* Li2FeCoP2 in P-4m2: WC formation energy -0.71 eV per atom
* La4Ni3O10 in I4/mmm: PBEsol density of states within about 0.4 eV of the Fermi level 0.235 states/eV per atom, spin polarisation near the Fermi level -4.69 %
* InGaAs2 in P3m1: PBEsol formation energy -0.22 eV per atom
* Bi3SbTe6 in Pm, under biaxial strain of +4.5% in the (001) plane: MACE-MPA-0+D3(BJ) (machine-learned potential) energy relative to the unstrained cell 19.74 meV/atom, mean in-plane stress, positive in tension 1.992 GPa
* InH3 in P-3m1, at p = 12 GPa: LDA volume 9.0 Å³ per atom
* Pt2Ru3 in I4/mmm, in the Pt2Ni3 lattice: PBEsol density of states within about 0.2 eV of the Fermi level 1.036 states/eV per atom
* SnGeSi14 in P-42m, -3% uniaxial strain along [100]: PBE calculated band gap 0.15 eV
* PdNi3GeSi3 in Pm: r2SCAN formation energy -0.41 eV per atom
* Hf2Te2P, free-standing 2D crystal, in the Ti2Te2P lattice: PBEsol work function 4.74 eV
* Sn2AsF in Pmn21, at p = 0.5 GPa: rev-vdW-DF2 lattice constant a 3.984 Å, lattice constant b 9.790 Å, lattice constant c 5.121 Å, density 5.510 g/cm³, mean distance to the nearest neighbour 2.510 Å, shortest distance from As to its first shell of neighbours 2.673 Å
* alpha-Li3N, under biaxial strain of -1% in the (0001) plane: GW (G0W0@PBE) calculated band gap 1.76 eV; vs lab value: unstrained Li3N (P6/mmm): band gap = 2.2 eV (300 K)
* RuNiSi2 in P21: MACE-MPA-0 (machine-learned potential) volume 12.2 Å³ per atom
* TaNbAl6 in C2/m, +2.4% biaxial strain in the (001) plane: PBEsol longest distance from Al to its first shell of neighbours 2.933 Å, strain normal to the (001) plane -1.291 %
* CdZnSSe in Cm: HSE06@PBE calculated smallest direct gap 1.904 eV; vs lab value: Cd0.5Zn0.5S0.5Se0.5 (wurtzite, P63mc): band gap = 2.45 eV (film, 300 K, optical transmission)
* La2ScLuO6 in Pm, uniaxial [001] strain of -1%: PBE lattice constant a 6.182 Å, lattice constant b 3.882 Å, lattice constant c 6.153 Å, density 6.704 g/cm³, mean distance to the nearest neighbour 2.192 Å, shortest distance from Sc to its first shell of neighbours 2.004 Å
* L10 PtFe in P4/mmm: PBEsol lattice constant a 3.173 Å, lattice constant c 2.696 Å, density 15.35 g/cm³, mean distance to the nearest neighbour 2.617 Å, shortest distance from Fe to its first shell of neighbours 2.617 Å, longest distance from Fe to its first shell of neighbours 2.696 Å; vs lab value: a = 2.722, c = 3.7 Å (diffraction); PtFe (tetraferroplatinum, P4/mmm): density = 15.07 g/cm³
* CdSn2CuO4 in P4mm, at p = 1 GPa: rev-vdW-DF2 lattice constant a 3.881 Å, lattice constant c 8.405 Å, density 6.262 g/cm³, mean distance to the nearest neighbour 2.133 Å, shortest distance from O to its first shell of neighbours 1.959 Å, longest distance from O to its first shell of neighbours 2.313 Å
* InAgO in Cmme: PBE density 6.365 g/cm³, mean distance to the nearest neighbour 2.165 Å, lattice constant a 6.412 Å, lattice constant b 8.450 Å, lattice constant c 4.597 Å, mean distance from the Ag site to its 2 nearest neighbours 2.087 Å
* Co2ZrSi2 in I4/mmm, under biaxial strain of -1% in the (001) plane: PBE volume 13.4 Å³ per atom
* alpha-GaAsO4 in P3121, under biaxial strain of -1.5% in the (11-20) plane: PBE0@PBE calculated band gap 5.69 eV
* K2CuSb in Cmcm, under biaxial strain of -2% in the (001) plane: TASK electron effective mass 0.52 electron masses
* calcite-type CrBO3: r2SCAN lattice constant a 4.587 Å, lattice constant c 14.28 Å, density 4.243 g/cm³, mean distance to the nearest neighbour 1.503 Å; vs lab value: a = 4.573, c = 14.23 Å (diffraction)
* GaBSb2 in R3m: MACE-MPA-0 (machine-learned potential) volume 23.7 Å³ per atom
* InGa5PAs5 in P3m1: GFN1-xTB (tight binding) volume 23.9 Å³ per atom
* Cu2AuAl in Fm-3m, at p = 5 GPa: PBE volume 13.7 Å³ per atom
* monoclinic MnSb2S4, under biaxial strain of -0.75% in the (001) plane: r²SCAN+rVV10 largest spin moment on one atom 4.382 μB, energy relative to the unstrained cell 0.678 meV/atom, mean in-plane stress, positive in tension -0.624 GPa
* Pb5ZnS5Se in P2: PBEsol (remark: doubtful) electron effective mass 0.20 electron masses
* Ti2CS2 in I4/mmm: PBE+D3(BJ) formation energy -0.79 eV per atom
* Hf3Ta5N8 in Pmm2: PET-OMat-S (machine-learned potential) bulk modulus 318 GPa
* Ge4SeTe3 in C2/m: r2SCAN volume 25.4 Å³ per atom
* VN in P63mc: MACE-MPA-0 (machine-learned potential) (remark: doubtful: it relaxed to a cell whose proportions differ from the given one's by over 8%) formation energy -0.91 eV per atom; vs lab value: VN (B1, Fm-3m): formation enthalpy = -217.3 kJ/mol
* WMo3S8 in P-6m2, -2% biaxial strain in the (0001) plane: PBE+D3(BJ) lattice constant a 3.086 Å, lattice constant c 24.33 Å, density 6.023 g/cm³, mean distance to the nearest neighbour 2.388 Å, shortest distance from S to its first shell of neighbours 2.386 Å, longest distance from S to its first shell of neighbours 2.395 Å